crystal  space group  observed  method  volume [Å³/atom]
Mg₆La₂Ge₃  P6̄2m  -  DFT (PBEsol)  22.9
rock-salt zinc selenide  -  ZnSe (F-43m): volume = 22.76 Å³/atom (diffraction)  DFT (r2SCAN)  18.8
bismuth cobaltite (BiCoO₃)  Pnma  -  DFT (PBEsol)  10.8
potassium tantalate (KTaO₃)  R3̄  KTaO3 (Pm-3m): volume = 12.69 Å³/atom (298 K, diffraction)  r2SCAN+SOC  15.2
Cu₂ZnGeS₂TeSe  P1  -  DFT (PBEsol)  20.9
MgTi₅Ni₆  Immm  -  MACE-MPA-0 (machine-learned potential)  13.9
Ta₂Co₃Sn  P6₃/mmc  -  DFT (PBEsol)  13.8
SrHBr₂  Pm  -  DFT (PBEsol)  25.3
silver niobate (AgNbO₃)  Pm3̄m  AgNbO3 (Pbcm): volume = 12.15 Å³/atom (292 K, diffraction)  DFT (PBEsol)  12.3
W₂Mo₈Cr  C2/m  -  DFT (r2SCAN)  15.3
ordered AgAl₀.₅In₀.₅Se₂  C2  -  hybrid DFT (HSE06)  26.5
AgAuSnTiTe4  C2  -  PET-MAD-S 1.6 (machine-learned potential)  33.2
MgCd2O3  Cmc21  -  DFT (PBEsol)  14.5
Mg₂SnGe₂O₈  C2/m  -  DFT (PBEsol)  11.0
Ca₂LaBiO₆  R3̄  -  DFT (r2SCAN)  15.4
TiVFeCo  F4̄3m  -  DFT (r2SCAN)  12.6